DFT results

| Crystal | Symmetry | System | Method | Remark | Result | expt. |
|---|---|---|---|---|---|---|
| hexagonal AgZn3 | P-6m2 | +3.6% (0001) biaxial strain | PBE+D4 | - | cell volume per atom 16 Å^3/atom | - |
| rock-salt caesium chloride | - | uniaxial [110] strain of +1% | PET-OMAD-S (machine-learned potential) | - | cell volume per atom 41 Å^3/atom | unstrained CsCl (Fm-3m): volume 43.24 Å³/atom (diffraction) |
| Bi3InTe6 | - | two-dimensional crystal | HSE06@PBE | doubtful | E_vac − E_VBM 5.6 eV | - |
| cubic Pd2CoNi | Fm-3m | at 6 gigapascals | PBEsol | - | magnetic moment 0.8 μB per atom | - |
| orthorhombic GaSbSeTe2 | Imm2 | uniaxial [001] strain of +0.5% | PBEsol | - | length of lattice vector a 4.119 Å; b 5.990 Å; cell parameter along the c axis 21.54 Å; crystallographic density D_x 6.571 g/cc; mean nearest-neighbor separation 2.891 Å; shortest Ga–X distance (X in the first shell) 2.804 Å | - |
| LiBiV4O12 | P-1 | at 10 GPa | CHGNet 0.3.0+D3(BJ) (machine-learned potential) | - | cell volume per atom 11 Å^3/atom | - |
| NbW2CN2 | P-6m2 | -0.8% biaxial strain in the (0001) plane | SCAN | - | N(E) within ~0.2 eV of E_F 0.276 states/eV per atom | - |
| rhombohedral LiCa3MgB3N6 | R-3m | (0001) plane strained biaxially by +3.6%, remaining dimensions unchanged | r2SCAN | - | minimum optical phonon frequency ω_min at the Γ point (imaginary modes negative) 79.10 1/cm; ε_∞ (isotropic average) 4.077; mean long-wavelength refractive index 2.019; refractive index difference n_e − n_o -0.032 | - |
| monoclinic TiVO4 | Cm | uniaxial [010] strain of +3% | PBE | - | cell volume per atom 12 Å^3/atom | - |
| tetragonal CsRbSn2I6 | P4/mmm | - | PET-OMat-S+D3(BJ) (machine-learned potential) | - | B_0 18 GPa | - |
| trigonal K4SbVO6 | P3 | - | MACE-MPA-0 (machine-learned potential) | - | cell volume per atom 18 Å^3/atom | - |
| tetragonal GaH2F | P4/mmm | - | PBE | - | B_0 66 GPa | - |